Simulation summary

compound, space group, case, functional, remark, computed band gap [eV], observed
Cu₂HgPbS₂Se₂, "Fmm2, No. 42", -, v2-sregTM, -, 0.00, -
C₂Sn₂TiZr₃, "P3m1, No. 156", -, optB88-vdW, -, 0.00, -
Mg6PbO8, Fm-3m, -, DD-PBE0, -, 4.80, -
CaCuZn2Se4, I-42m, -, GGA-PBEsol, -, 0.00, -
Ba₂BiS₈Sb₃, "Cm, No. 8", -, PBEsol+D3, -, 0.89, -
Be₂Mg₃Se₄Te, "R3m, No. 160", -, GGA-PBEsol, -, 1.05, -
NiO, -, two-dimensional crystal, DFT-LDA, -, 0.00, -
Br₈C₁₂N₄S₂, "C2/m, No. 12", in the unit cell of C₁₂Cl₈N₄S₂, HSE06+D3(BJ), doubtful: the gap is so narrow that the bands may be crossed or inverted, 0.04, -
CeNi, "Cmcm, No. 63", +0.5% axial strain in the [010] direction, HISS, -, 0.00, "unstrained CeNi (Cmcm): band gap 0 eV (a metal, no gap)"
AsTa, "I4₁md, No. 109", "+2% [100] uniaxial strain, lateral dimensions fixed", GGA-PBEsol, -, 0.00, -
Mg2LuSbO6, R3, -, GGA-PBEsol, -, 3.20, -
C₂N₄O₄Te₃, "C2/c, No. 15", -, HSE06+D3, -, 1.32, -
AlIn₄P₅, "I4̄m2, No. 119", -, HSE06 hybrid DFT, -, 1.80, "Al0.2In0.8P (P63mc): band gap 1.8 eV (nanostructure, 300 K, broad cathodoluminescence peak assigned to the shell)"
Co₄Fe₃Mn₃, "P3m1, No. 156", in the unit cell of Fe₃Co₄Pd₃, HSE06 hybrid DFT, -, 0.00, -
FeNi₃Si₂, "P6̄m2, No. 187", -, r2SCAN meta-GGA, -, 0.00, -
Sr4SeTe3, Cmmm, +2.4% uniaxial strain along [100], GGA-PBEsol, -, 1.48, -
wadsleyite (Mg2SiO4), Imma, at 20 GPa, r²SCANh, -, 7.17, "Mg2SiO4 (forsterite, Pnma) at ambient pressure: band gap 7.8 eV"
GeTeU, "I4/mmm, No. 139", -, HSE06 hybrid DFT, -, 0.00, -
Au₂Sn₂Y, "P4/nmm, No. 129", in the unit cell of YCu₂Sn₂, HSEsol, -, 0.00, -
C₆H₆BIO₂, "P1̄, No. 2", P = 1.5 GPa, rev-vdW-DF2, -, 3.16, -
Co₇Fe, "Fm3̄m, No. 225", -, MS-B86bl, -, 0.00, -
YUO4, P4/mmm, "+2.4% biaxial strain in the (001) plane, other dimensions held", PBEsol+U+SOC, doubtful, 0.00, -
WMoS2Se2, P-6m2, -, PBE0, -, 1.61, "WMoS2Se2 (alloy, P63/mmc): optical gap 1.74 eV (nanostructure, UV-Vis absorbance)"
AlHfN, "P4/nmm, No. 129", -, GGA-PBEsol, -, 0.00, -
CuNi₃Sn₃, "Cm, No. 8", in the unit cell of AuNi₃Sn₃, r2SCAN meta-GGA, -, 0.00, -
Al₆NbW₂, "C222, No. 21", -, OFR2, -, 0.00, -
Ag₂Mn₃Ru, "Pm, No. 6", -, PBEsol+DMFT, -, 0.00, -
CdCl₆In₂Sr, "R3, No. 146", in the unit cell of CaIn₂CdCl₆, GGA-PBEsol, -, 3.22, -
BiSe₃Sn, "R3̄, No. 148", biaxially strained by +0.8% in the (0001) plane, r²SCAN+rVV10, -, 0.31, -
FeCo2NiPd, P1, -, WC, -, 0.00, -
C₄H₅N₃O₅, "P1̄, No. 2", biaxially strained by -1.5% in the (001) plane, r²SCAN+D4, -, 2.88, -
Se₆Sn₂Te, "P3̄1m, No. 162", -, HSE12, -, 0.94, -